Computed values

* tetragonal Cd2Se3Zn (space group No. 119), at 3 gigapascals: PBEsol lowest optical phonon frequency at Γ (imaginary shown as negative) 34.53 cm⁻¹, mean κ_lat (T = 300 K) 3.605 W/(m K), lattice thermal conductivity perpendicular to the c axis at 300 K 3.998 W/(m K), isotopically pure lattice thermal conductivity κ_pure at 300 K, averaged over x, y and z 3.661 W/(m K); vs experiment: Cd2Se3Zn (alloy, P63mc) at ambient pressure: thermal conductivity = 2.449 W/(m K) (295 K, photopyroelectric diffusivity and effusivity)
* tetragonal BMg3N3 (space group No. 123), uniaxial strain ε = -2.4% along [110]: r²SCAN lowest optical phonon frequency at Γ (imaginary shown as negative) 146.2 cm⁻¹, mean κ_lat (T = 300 K) 17.25 W/(m K), lattice thermal conductivity perpendicular to the c axis at 300 K 19.45 W/(m K), c-axis κ_lat at 300 K 12.87 W/(m K), isotopically pure lattice thermal conductivity κ_pure at 300 K, averaged over x, y and z 17.74 W/(m K)
* tetragonal ordered Mg0.5Zn0.5Ti (space group No. 99): MACE-MPA-0 (machine-learned potential) (remark: doubtful: it relaxed to a cell whose proportions differ from the given one's by over 8%) lowest optical phonon frequency at Γ (imaginary shown as negative) 117.5 cm⁻¹
* PdNiAuIn (space group Pmmm), -3% biaxial strain in the (001) plane: HSE06 lowest optical phonon frequency at Γ (imaginary shown as negative) 89.90 cm⁻¹
* trigonal AsGaIn5P5 (space group No. 156): MACE-MPA-0 (machine-learned potential) lowest optical phonon frequency at Γ (imaginary shown as negative) 32.09 cm⁻¹
* orthorhombic AlMgZn (space group No. 63): PET-OMAD-S (machine-learned potential) lowest optical phonon frequency at Γ (imaginary shown as negative) 81.71 cm⁻¹
* trigonal CV2 (space group No. 164): AM05 lowest optical phonon frequency at Γ (imaginary shown as negative) 225.4 cm⁻¹
* orthorhombic Pt5Ti (space group No. 65): HSE06 lowest optical phonon frequency at Γ (imaginary shown as negative) 95.07 cm⁻¹